Computed values

Formula; Space group; Case; Functional; ΔHf [eV per atom]; measured
ZrAl2Ge; I4/mmm; -; r2SCAN; -0.42; -
LiAgGa2O4; P-3m1; -; r2SCAN; -1.80; -
Cr2WO6; P-31m; -; r2SCAN; -2.37; -
MgPtAl2O6; P-1; -; r2SCAN; -2.41; -
Ba4Sr5Mn8TiO27; R3m; -; r2SCAN; -2.67; -
WNi6Sb; P21/m; -; r2SCAN; -0.06; -
Na2NiAl10O17; R-3m; -; r2SCAN; -3.02; -
BeAl2O4; Fd-3m; -; HSE06; -3.04; BeAl2O4 (Pnma): formation enthalpy = -2301 kJ/mol (298 K, Kubaschewski's thermochemical tables)
Hf9Si8N16; C2/m; spin polarisation off; r2SCAN; -1.39; -
Ti25Pd27Sn26; R3; -; r2SCAN; -0.60; -
Ta2C; P63mc; -; PBEsol; -0.62; Ta2C (P-3m1): formation enthalpy = -0.6924 eV/atom (powder, 298 K, torsion-effusion CO equilibrium pressures at 1740-1900 K)
CdGe52Te; F-43m; -; r2SCANh; 0.05; -